Simulation summary

Task: estimate the HSE result for Mo2 O6 Sc1 (No. 4) (remark: without scattering by spins).
Answer: lattice thermal conductivity along a at 300 K by the Boltzmann equation in HSE06 10.48 W/(m K), lattice thermal conductivity along b at 300 K by the Boltzmann equation in HSE06 9.45 W/(m K), lattice thermal conductivity along c at 300 K by the Boltzmann equation in HSE06 8.85 W/(m K), mean lattice thermal conductivity with one isotope of each element at 300 K by the Boltzmann equation in HSE06 9.71 W/(m K) and lattice thermal conductivity in its best direction at 300 K by the Boltzmann equation in HSE06 10.69 W/(m K)

Task: estimate the HSE result for As3 B4 P1 (No. 31).
Answer: lattice thermal conductivity along a at 300 K by the Boltzmann equation in HSE06 308.68 W/(m K), lattice thermal conductivity along b at 300 K by the Boltzmann equation in HSE06 283.50 W/(m K), lattice thermal conductivity along c at 300 K by the Boltzmann equation in HSE06 272.31 W/(m K), free path beyond which half of the heat is carried at 300 K by the Boltzmann equation in HSE06 655.2 nm, mean lattice thermal conductivity with one isotope of each element at 300 K by the Boltzmann equation in HSE06 302.64 W/(m K) and share of the heat-carrying phonons' scattering that is by four-phonon collisions at 300 K by the Boltzmann equation in HSE06 6.0 %

Task: estimate the HSE result for O1 S3 Zn4 (No. 215).
Answer: lattice thermal conductivity along a at 300 K by the Boltzmann equation in HSE06 21.01 W/(m K), lattice thermal conductivity along b at 300 K by the Boltzmann equation in HSE06 21.01 W/(m K), lattice thermal conductivity along c at 300 K by the Boltzmann equation in HSE06 21.01 W/(m K), free path beyond which half of the heat is carried at 300 K by the Boltzmann equation in HSE06 241.7 nm, mean lattice thermal conductivity with one isotope of each element at 300 K by the Boltzmann equation in HSE06 21.86 W/(m K) and share of the heat-carrying phonons' scattering that is by four-phonon collisions at 300 K by the Boltzmann equation in HSE06 15.8 %

Task: estimate the HSE result for hafnium carbodiimide (Hf(CN₂)₂) (No. 60).
Answer: lattice thermal conductivity along a at 300 K by the Boltzmann equation in HSE06 2.95 W/(m K), lattice thermal conductivity along b at 300 K by the Boltzmann equation in HSE06 1.80 W/(m K), lattice thermal conductivity along c at 300 K by the Boltzmann equation in HSE06 1.94 W/(m K), free path beyond which half of the heat is carried at 300 K by the Boltzmann equation in HSE06 18.7 nm, mean lattice thermal conductivity with one isotope of each element at 300 K by the Boltzmann equation in HSE06 2.24 W/(m K) and share of the heat-carrying phonons' scattering that is by four-phonon collisions at 300 K by the Boltzmann equation in HSE06 30.0 %

Task: estimate the HSE result for GeV2O6 (P-1) (remark: without scattering by spins).
Answer: lattice thermal conductivity along a at 300 K by the Boltzmann equation in HSE06 18.82 W/(m K), lattice thermal conductivity along b at 300 K by the Boltzmann equation in HSE06 9.02 W/(m K), lattice thermal conductivity along c at 300 K by the Boltzmann equation in HSE06 10.63 W/(m K), mean lattice thermal conductivity with one isotope of each element at 300 K by the Boltzmann equation in HSE06 12.84 W/(m K) and lattice thermal conductivity in its best direction at 300 K by the Boltzmann equation in HSE06 19.21 W/(m K)

Task: estimate the HSE result for Li7 Nb1 O6 (No. 146).
Answer: lattice thermal conductivity along a at 300 K by the Boltzmann equation in HSE06 3.05 W/(m K), lattice thermal conductivity along b at 300 K by the Boltzmann equation in HSE06 3.05 W/(m K), lattice thermal conductivity along c at 300 K by the Boltzmann equation in HSE06 4.22 W/(m K), free path beyond which half of the heat is carried at 300 K by the Boltzmann equation in HSE06 16.9 nm, mean lattice thermal conductivity with one isotope of each element at 300 K by the Boltzmann equation in HSE06 3.45 W/(m K) and share of the heat-carrying phonons' scattering that is by four-phonon collisions at 300 K by the Boltzmann equation in HSE06 9.5 %

Task: estimate the HSE result for paracostibite cobalt sulfoantimonide.
Answer: lattice thermal conductivity along a at 300 K by the Boltzmann equation in HSE06 21.72 W/(m K), lattice thermal conductivity along b at 300 K by the Boltzmann equation in HSE06 23.41 W/(m K), lattice thermal conductivity along c at 300 K by the Boltzmann equation in HSE06 17.67 W/(m K), free path beyond which half of the heat is carried at 300 K by the Boltzmann equation in HSE06 161.3 nm, mean lattice thermal conductivity with one isotope of each element at 300 K by the Boltzmann equation in HSE06 21.26 W/(m K) and share of the heat-carrying phonons' scattering that is by four-phonon collisions at 300 K by the Boltzmann equation in HSE06 2.0 %
Measurements on it find a thermal conductivity of 7.86 W/(m K) (polycrystal, 98% dense, 300 K, laser flash with DSC heat capacity).

Q: What does HSE give for Be2 S1 Se1 (No. 115)?
A: The lattice thermal conductivity along a at 300 K by the Boltzmann equation in HSE06 is 92.94 W/(m K), the lattice thermal conductivity along b at 300 K by the Boltzmann equation in HSE06 is 92.94 W/(m K), the lattice thermal conductivity along c at 300 K by the Boltzmann equation in HSE06 is 66.74 W/(m K), the free path beyond which half of the heat is carried at 300 K by the Boltzmann equation in HSE06 is 223.3 nm, the mean lattice thermal conductivity with one isotope of each element at 300 K by the Boltzmann equation in HSE06 is 112.93 W/(m K) and the share of the heat-carrying phonons' scattering that is by four-phonon collisions at 300 K by the Boltzmann equation in HSE06 is 4.5 %.

Task: estimate the HSE result for GaN (P42/mnm).
Answer: lattice thermal conductivity along a at 300 K by the Boltzmann equation in HSE06 141.99 W/(m K), lattice thermal conductivity along b at 300 K by the Boltzmann equation in HSE06 141.99 W/(m K), lattice thermal conductivity along c at 300 K by the Boltzmann equation in HSE06 202.07 W/(m K), free path beyond which half of the heat is carried at 300 K by the Boltzmann equation in HSE06 780.7 nm, mean lattice thermal conductivity with one isotope of each element at 300 K by the Boltzmann equation in HSE06 174.44 W/(m K) and share of the heat-carrying phonons' scattering that is by four-phonon collisions at 300 K by the Boltzmann equation in HSE06 4.5 %
Experiment gives GaN (P63mc) a thermal conductivity of 2 W/(cm K), or 200 W/(m K) (single crystal, 1e+18 carriers per cm³, in the basal plane, 298 K, n-type, laser flash) and a thermal conductivity of 2 W/(cm K) (single crystal, 1e+18 carriers per cm³, along c, 298 K, n-type, laser flash).

Task: estimate the HSE result for alpha-La₂W₂O₉.
Answer: lattice thermal conductivity along a at 300 K by the Boltzmann equation in HSE06 2.15 W/(m K), lattice thermal conductivity along b at 300 K by the Boltzmann equation in HSE06 1.74 W/(m K), lattice thermal conductivity along c at 300 K by the Boltzmann equation in HSE06 1.87 W/(m K), free path beyond which half of the heat is carried at 300 K by the Boltzmann equation in HSE06 13.4 nm, mean lattice thermal conductivity with one isotope of each element at 300 K by the Boltzmann equation in HSE06 1.96 W/(m K) and share of the heat-carrying phonons' scattering that is by four-phonon collisions at 300 K by the Boltzmann equation in HSE06 6.1 %

Q: What does HSE give for sinoite (disilicon dinitride oxide)?
A: The lattice thermal conductivity along a at 300 K by the Boltzmann equation in HSE06 is 76.67 W/(m K), the lattice thermal conductivity along b at 300 K by the Boltzmann equation in HSE06 is 98.58 W/(m K), the lattice thermal conductivity along c at 300 K by the Boltzmann equation in HSE06 is 99.00 W/(m K), the free path beyond which half of the heat is carried at 300 K by the Boltzmann equation in HSE06 is 229.5 nm, the mean lattice thermal conductivity with one isotope of each element at 300 K by the Boltzmann equation in HSE06 is 92.89 W/(m K) and the share of the heat-carrying phonons' scattering that is by four-phonon collisions at 300 K by the Boltzmann equation in HSE06 is 5.0 %.

Q: What does HSE give for M-LiTa₃O₈?
A: The lattice thermal conductivity along a at 300 K by the Boltzmann equation in HSE06 is 2.53 W/(m K), the lattice thermal conductivity along b at 300 K by the Boltzmann equation in HSE06 is 2.52 W/(m K), the lattice thermal conductivity along c at 300 K by the Boltzmann equation in HSE06 is 3.41 W/(m K), the free path beyond which half of the heat is carried at 300 K by the Boltzmann equation in HSE06 is 17.1 nm, the mean lattice thermal conductivity with one isotope of each element at 300 K by the Boltzmann equation in HSE06 is 2.82 W/(m K) and the share of the heat-carrying phonons' scattering that is by four-phonon collisions at 300 K by the Boltzmann equation in HSE06 is 10.5 %.

Q: What does HSE give for F1 Hf4 In2 N8 Na3 (No. 156)?
A: The lattice thermal conductivity along a at 300 K by the Boltzmann equation in HSE06 is 13.63 W/(m K), the lattice thermal conductivity along b at 300 K by the Boltzmann equation in HSE06 is 13.63 W/(m K), the lattice thermal conductivity along c at 300 K by the Boltzmann equation in HSE06 is 1.87 W/(m K), the free path beyond which half of the heat is carried at 300 K by the Boltzmann equation in HSE06 is 18.6 nm, the mean lattice thermal conductivity with one isotope of each element at 300 K by the Boltzmann equation in HSE06 is 9.77 W/(m K) and the share of the heat-carrying phonons' scattering that is by four-phonon collisions at 300 K by the Boltzmann equation in HSE06 is 9.8 %.

Task: estimate the HSE result for As2 Cs2 O16 Sn1 Ti1 W2 (No. 1).
Answer: lattice thermal conductivity along a at 300 K by the Boltzmann equation in HSE06 0.66 W/(m K), lattice thermal conductivity along b at 300 K by the Boltzmann equation in HSE06 0.85 W/(m K), lattice thermal conductivity along c at 300 K by the Boltzmann equation in HSE06 0.30 W/(m K), free path beyond which half of the heat is carried at 300 K by the Boltzmann equation in HSE06 1.2 nm, mean lattice thermal conductivity with one isotope of each element at 300 K by the Boltzmann equation in HSE06 0.61 W/(m K) and share of the heat-carrying phonons' scattering that is by four-phonon collisions at 300 K by the Boltzmann equation in HSE06 37.0 %

Task: estimate the HSE result for F2 Mn2 O1 Se2 Sr2 (No. 139) (remark: without scattering by spins).
Answer: lattice thermal conductivity along a at 300 K by the Boltzmann equation in HSE06 2.02 W/(m K), lattice thermal conductivity along b at 300 K by the Boltzmann equation in HSE06 2.02 W/(m K), lattice thermal conductivity along c at 300 K by the Boltzmann equation in HSE06 1.02 W/(m K), mean lattice thermal conductivity with one isotope of each element at 300 K by the Boltzmann equation in HSE06 1.69 W/(m K) and lattice thermal conductivity in its best direction at 300 K by the Boltzmann equation in HSE06 2.02 W/(m K)

Q: What does HSE give for magnesium fluosilicate (MgSiF₆) (No. 148)?
A: The lattice thermal conductivity along a at 300 K by the Boltzmann equation in HSE06 is 4.53 W/(m K), the lattice thermal conductivity along b at 300 K by the Boltzmann equation in HSE06 is 4.53 W/(m K), the lattice thermal conductivity along c at 300 K by the Boltzmann equation in HSE06 is 5.26 W/(m K), the free path beyond which half of the heat is carried at 300 K by the Boltzmann equation in HSE06 is 8.1 nm, the mean lattice thermal conductivity with one isotope of each element at 300 K by the Boltzmann equation in HSE06 is 4.81 W/(m K) and the share of the heat-carrying phonons' scattering that is by four-phonon collisions at 300 K by the Boltzmann equation in HSE06 is 40.6 %.

Q: What does HSE give for Hf1 O5 Y2 (No. 63)?
A: The lattice thermal conductivity along a at 300 K by the Boltzmann equation in HSE06 is 11.99 W/(m K), the lattice thermal conductivity along b at 300 K by the Boltzmann equation in HSE06 is 8.10 W/(m K), the lattice thermal conductivity along c at 300 K by the Boltzmann equation in HSE06 is 12.78 W/(m K), the free path beyond which half of the heat is carried at 300 K by the Boltzmann equation in HSE06 is 61.3 nm, the mean lattice thermal conductivity with one isotope of each element at 300 K by the Boltzmann equation in HSE06 is 10.98 W/(m K) and the share of the heat-carrying phonons' scattering that is by four-phonon collisions at 300 K by the Boltzmann equation in HSE06 is 4.7 %.

Q: What does HSE give for Cu1 O6 Y3 (No. 2)?
A: The lattice thermal conductivity along a at 300 K by the Boltzmann equation in HSE06 is 6.19 W/(m K), the lattice thermal conductivity along b at 300 K by the Boltzmann equation in HSE06 is 7.18 W/(m K), the lattice thermal conductivity along c at 300 K by the Boltzmann equation in HSE06 is 5.10 W/(m K), the free path beyond which half of the heat is carried at 300 K by the Boltzmann equation in HSE06 is 29.4 nm, the mean lattice thermal conductivity with one isotope of each element at 300 K by the Boltzmann equation in HSE06 is 6.18 W/(m K) and the share of the heat-carrying phonons' scattering that is by four-phonon collisions at 300 K by the Boltzmann equation in HSE06 is 12.0 %.

Task: estimate the HSE result for O6 Sn2 Zr1 (No. 29).
Answer: lattice thermal conductivity along a at 300 K by the Boltzmann equation in HSE06 11.15 W/(m K), lattice thermal conductivity along b at 300 K by the Boltzmann equation in HSE06 12.14 W/(m K), lattice thermal conductivity along c at 300 K by the Boltzmann equation in HSE06 14.17 W/(m K), free path beyond which half of the heat is carried at 300 K by the Boltzmann equation in HSE06 78.1 nm, mean lattice thermal conductivity with one isotope of each element at 300 K by the Boltzmann equation in HSE06 12.79 W/(m K) and share of the heat-carrying phonons' scattering that is by four-phonon collisions at 300 K by the Boltzmann equation in HSE06 3.0 %

Task: estimate the HSE result for Al1 Ga3 P4 (No. 215).
Answer: lattice thermal conductivity along a at 300 K by the Boltzmann equation in HSE06 62.15 W/(m K), lattice thermal conductivity along b at 300 K by the Boltzmann equation in HSE06 62.15 W/(m K), lattice thermal conductivity along c at 300 K by the Boltzmann equation in HSE06 62.15 W/(m K), free path beyond which half of the heat is carried at 300 K by the Boltzmann equation in HSE06 868.6 nm, mean lattice thermal conductivity with one isotope of each element at 300 K by the Boltzmann equation in HSE06 64.34 W/(m K) and share of the heat-carrying phonons' scattering that is by four-phonon collisions at 300 K by the Boltzmann equation in HSE06 8.5 %

Q: What does HSE give for Ca5 O13 V3 (No. 176) (remark: without scattering by spins)?
A: The lattice thermal conductivity along a at 300 K by the Boltzmann equation in HSE06 is 1.85 W/(m K), the lattice thermal conductivity along b at 300 K by the Boltzmann equation in HSE06 is 1.85 W/(m K), the lattice thermal conductivity along c at 300 K by the Boltzmann equation in HSE06 is 2.18 W/(m K), the mean lattice thermal conductivity with one isotope of each element at 300 K by the Boltzmann equation in HSE06 is 1.98 W/(m K) and the lattice thermal conductivity in its best direction at 300 K by the Boltzmann equation in HSE06 is 2.18 W/(m K).

Q: What does HSE give for O8 Sr6 Zr1 (No. 225)?
A: The lattice thermal conductivity along a at 300 K by the Boltzmann equation in HSE06 is 4.46 W/(m K), the lattice thermal conductivity along b at 300 K by the Boltzmann equation in HSE06 is 4.46 W/(m K), the lattice thermal conductivity along c at 300 K by the Boltzmann equation in HSE06 is 4.46 W/(m K), the free path beyond which half of the heat is carried at 300 K by the Boltzmann equation in HSE06 is 40.1 nm, the mean lattice thermal conductivity with one isotope of each element at 300 K by the Boltzmann equation in HSE06 is 4.47 W/(m K) and the share of the heat-carrying phonons' scattering that is by four-phonon collisions at 300 K by the Boltzmann equation in HSE06 is 6.5 %.

Q: What does HSE give for Ca1 O6 Si1 Te1 (No. 182)?
A: The lattice thermal conductivity along a at 300 K by the Boltzmann equation in HSE06 is 20.38 W/(m K), the lattice thermal conductivity along b at 300 K by the Boltzmann equation in HSE06 is 20.38 W/(m K), the lattice thermal conductivity along c at 300 K by the Boltzmann equation in HSE06 is 6.53 W/(m K), the free path beyond which half of the heat is carried at 300 K by the Boltzmann equation in HSE06 is 63.1 nm, the mean lattice thermal conductivity with one isotope of each element at 300 K by the Boltzmann equation in HSE06 is 16.11 W/(m K) and the share of the heat-carrying phonons' scattering that is by four-phonon collisions at 300 K by the Boltzmann equation in HSE06 is 4.0 %.

Q: What does HSE give for Pt2TiO6 (P21212)?
A: The lattice thermal conductivity along a at 300 K by the Boltzmann equation in HSE06 is 9.57 W/(m K), the lattice thermal conductivity along b at 300 K by the Boltzmann equation in HSE06 is 10.89 W/(m K), the lattice thermal conductivity along c at 300 K by the Boltzmann equation in HSE06 is 9.05 W/(m K), the free path beyond which half of the heat is carried at 300 K by the Boltzmann equation in HSE06 is 58.4 nm, the mean lattice thermal conductivity with one isotope of each element at 300 K by the Boltzmann equation in HSE06 is 9.89 W/(m K) and the share of the heat-carrying phonons' scattering that is by four-phonon collisions at 300 K by the Boltzmann equation in HSE06 is 9.4 %.

Q: What does HSE give for Cs3 Hf2 K1 O6 (No. 11)?
A: The lattice thermal conductivity along a at 300 K by the Boltzmann equation in HSE06 is 0.47 W/(m K), the lattice thermal conductivity along b at 300 K by the Boltzmann equation in HSE06 is 1.44 W/(m K), the lattice thermal conductivity along c at 300 K by the Boltzmann equation in HSE06 is 0.43 W/(m K), the free path beyond which half of the heat is carried at 300 K by the Boltzmann equation in HSE06 is 1.5 nm, the mean lattice thermal conductivity with one isotope of each element at 300 K by the Boltzmann equation in HSE06 is 0.79 W/(m K) and the share of the heat-carrying phonons' scattering that is by four-phonon collisions at 300 K by the Boltzmann equation in HSE06 is 24.0 %.